First-principles data

Calculations on LiBr (lithium bromide) in Fm$\bar{3}$m, #225 (constrained to the LiCl lattice) with GGA-PBEsol yield a mean electronic relative permittivity of 3.988, a long-wavelength refractive index (mean over directions) of 1.997 and a birefringence (extraordinary less ordinary index) of 0.000. As measured, unstrained LiBr (NaCl structure, Fm-3m) has an electronic permittivity of 3.16 (290 K). As measured, unstrained LiBr (cubic, Fm-3m) has a refractive index of 1.784 (at 589 nm).

With GGA-PBEsol, we obtain for HfZr$_2$NbN$_4$ in R3m, #160 (ε = +1.5% along [0001], all other strain components zero) a calculated band gap of 0.00 eV.

With revPBE, we obtain for CuInSn in P3m1 (on the lattice of AgInSn) a density of states within about 0.2 eV of the Fermi level of 0.481 states/eV per atom and a mean Fermi velocity of 9.226 10⁵ m/s.

With PET-MAD-S 1.6 (machine-learned potential), we obtain for Ga2BP3 in Imm2 a shear modulus (Hill average) of 71.73 GPa, a Young's modulus (Hill average) of 173.6 GPa, a Poisson's ratio (Hill average) of 0.210, a Vickers hardness (empirical estimate) of 10.83 GPa, a longitudinal speed of sound in a polycrystal of 7.020 km/s and a transverse speed of sound in a polycrystal of 4.254 km/s.

With HSE03, we obtain for GaP (gallium(III) phosphide) in P6$_3$/mmc, #194 a calculated band gap of 0.00 eV. Experimentally, GaP (sphalerite, F-43m) has a band gap of 2.35 eV (298 K).

With r2SCAN meta-GGA, we obtain for Th$_2$Al in I4/mcm, #140 a density of states within about 0.2 eV of the Fermi level of 0.887 states/eV per atom.

With MACE-MPA-0 (machine-learned potential), we obtain for CrWFe$_2$Ga$_4$Ge$_4$ in I$\bar{4}$2m, #121 (remark: without LO-TO splitting) a highest zone-center phonon of 233 cm⁻¹.

With GGA-PBEsol, we obtain for Ni6GeSi in P4/mmm (+2% biaxial strain in the (001) plane) a lattice constant a of 3.564 Å, a lattice constant c of 6.839 Å, a density of 8.658 g/cm³, a mean distance to the nearest neighbour of 2.454 Å, a shortest distance from Si to its first shell of neighbours of 2.438 Å and a longest distance from Si to its first shell of neighbours of 2.520 Å.

Calculations on In$_2$BAlN$_4$ in P3m1, #156 with SevenNet-0 (machine-learned potential) yield a formation energy of -0.22 eV per atom.

Calculations on ordered Sn$_{0.75}$Si$_{0.25}$O$_2$ in R$\bar{3}$, #148 with GGA-PBEsol yield a lattice constant a of 6.907 Å, a lattice constant c of 8.818 Å, a density of 7.003 g/cm³ and a mean distance to the nearest neighbour of 1.905 Å.

Calculations on SrCaTiFeO$_6$ in F$\bar{4}$3m, #216 with PET-OMat-S (machine-learned potential) yield a volume of 11.9 Å³ per atom.

With r2SCAN meta-GGA, we obtain for Mg$_2$SiO$_4$ (dimagnesium silicate) in P$\bar{3}$m1, #164 a calculated band gap of 5.63 eV. As measured, Mg2SiO4 (forsterite, Pnma) has a band gap of 8.8 eV.

Calculations on NaCl-type holmium monoarsenide ((110) biaxial strain, ε = +1.5%) with PET-OMat-S (machine-learned potential) (remark: not the ground state) yield a volume of 24.8 Å³ per atom. Measurements on unstrained HoAs (Fm-3m) find a volume of 24.02 Å³/atom (diffraction).

With LAK, we obtain for NaLaHfSnO$_6$ in F$\bar{4}$3m, #216 (remark: doubtful: it includes the strain energy of another functional's geometry) a formation energy of -2.97 eV per atom.

With PBE+D3(BJ), we obtain for AlBN$_2$ in P$\bar{6}$m2, #187 (at 3 GPa) a lowest optical phonon at the zone centre (negative if imaginary) of -164.3 cm⁻¹.

With optB88-vdW, we obtain for GeSi$_2$O$_6$ in C222, #21 an electron effective mass of 0.54 electron masses.

Calculations on a sheet of ordered AlTe$_{0.5}$Se$_{0.5}$ (ε$_{biax}$ = -1% in plane) with GGA-PBEsol yield a calculated smallest direct gap of 1.767 eV.

With Tersoff (force field), we obtain for Si5C3 in P-43m (-1.5% biaxial strain in the (001) plane) (remark: without LO-TO splitting) a highest zone-center phonon of 1776 cm⁻¹.

With GGA-PBEsol, we obtain for ordered Hf$_{0.25}$Zr$_{0.5}$Ti$_{0.25}$O$_2$ in P$\bar{4}$2m, #111 a formation energy of -3.42 eV per atom.

With GGA-PBE, we obtain for NbTi$_3$Si$_2$Ge$_2$ in Pmmm, #47 (uniaxially strained by +1.5% along [001]) a calculated band gap of 0.00 eV.

Calculations on Ta$_2$Si$_4$C$_5$Ge in P3m1, #156 with rev-vdW-DF2 yield a density of states within about 0.4 eV of the Fermi level of 0.283 states/eV per atom.

With PBEsol+D3(BJ), we obtain for a sheet of SnS$_2$ (tin(IV) sulfide) a lowest optical phonon at the zone centre (negative if imaginary) of 200.2 cm⁻¹.

With GGA-PBEsol, we obtain for BN (boron nitride) in P6$_3$/mmc, #194 ((0001) biaxial strain, ε = +3.6%) (remark: doubtful) a hole mass (harmonic mean over directions) of 1.178 m_e.

With rigid-ion Morse (force field), we obtain for ZnO (zinc(II) oxide) ((11$\bar{2}$0) biaxial strain, ε = -1.5%) an energy relative to the unstrained cell of 2.343 meV/atom and a mean in-plane stress, positive in tension of -2.046 GPa.